Benchmark for alunite (KAl3(SO4)2(OH)6)

Formation energy
- calculated, revPBE+D3: -1.803 eV/atom
- calculated, rVV10: -1.934 eV/atom
- calculated, HSE06+D3: -1.98 eV/atom
- calculated, HSE06: -1.922 eV/atom
- calculated, PBE: -1.821 eV/atom
- calculated, LDA: -2.188 eV/atom
- calculated, SCAN: -2.037 eV/atom
- calculated, LAK: -2.019 eV/atom
- calculated, B3LYP: -1.955 eV/atom
- calculated, vdW-DF2: -1.92 eV/atom
- calculated, BEEF-vdW: -1.805 eV/atom
- calculated, r2SCAN: -1.997 eV/atom
- calculated, PBE0: -1.929 eV/atom
- calculated, PBEsol: -1.933 eV/atom
- expt.: -5169.7 kJ/mol, or -2.0608 eV/atom (formation enthalpy, 298.15 K)
- expt.: -5170 kJ/mol, or -2.0608 eV/atom (formation enthalpy, alunite, 298 K)

Lattice constant c
- calculated, HSE06: 17.56 Å
- calculated, r2SCAN: 17.22 Å
- calculated, PBE0: 17.52 Å
- calculated, BLYP: 18.11 Å
- calculated, PBE: 17.73 Å
- calculated, HSE06+D3: 17.02 Å
- calculated, optB88-vdW: 17.18 Å
- calculated, PBE+D3: 17.2 Å
- calculated, PBEsol: 17.11 Å
- calculated, SCAN: 17.09 Å
- calculated, LDA: 16.6 Å
- calculated, LAK: 17.22 Å
- calculated, revPBE: 18.5 Å
- calculated, AM05: 17.41 Å
- expt.: 17.38 Å (alunite)
- expt.: 17.32 Å (alunite, typical value)
- expt.: 17.41 Å (alunite)

Lattice constant a
- calculated, PBE0: 6.999 Å
- calculated, r²SCAN+D4: 6.975 Å
- calculated, PBEsol: 6.999 Å
- calculated, vdW-DF2: 7.112 Å
- calculated, PBE: 7.074 Å
- calculated, revPBE: 7.142 Å
- calculated, r2SCAN: 6.988 Å
- calculated, LDA: 6.911 Å
- calculated, HSEsol: 6.947 Å
- calculated, rev-vdW-DF2: 7.023 Å
- calculated, rVV10: 7.048 Å
- calculated, B3LYP: 7.038 Å
- calculated, HSE06+D3: 6.95 Å
- calculated, HSE06: 7 Å
- expt.: 6.97 Å (alunite)
- expt.: 6.982 Å (alunite)
- expt.: 6.96 Å (alunite)
- expt.: 6.983 Å (alunite, synthesized at 250 C, 104% of stoichiometric water)

Volume
- calculated, B3LYP: 9.8 Å³/atom
- calculated, vdW-DF3-opt2: 9.31 Å³/atom
- calculated, PBE0: 9.53 Å³/atom
- calculated, PBE: 9.85 Å³/atom
- calculated, HSE06+D3: 9.13 Å³/atom
- calculated, rVV10: 9.48 Å³/atom
- calculated, LAK: 9.36 Å³/atom
- calculated, HSE06: 9.55 Å³/atom
- calculated, SCAN: 9.22 Å³/atom
- calculated, r²SCAN+D4: 9.21 Å³/atom
- calculated, PBEsol: 9.31 Å³/atom
- calculated, vdW-DF2: 9.93 Å³/atom
- calculated, LDA: 8.8 Å³/atom
- calculated, r2SCAN: 9.36 Å³/atom
- expt.: 9.42 Å³/atom (diffraction)
- expt.: 9.32 Å³/atom (diffraction)

Density
- calculated, r2SCAN: 2.83 g/cm³
- expt.: 2.807 g/cm³ (alunite, X-ray cell)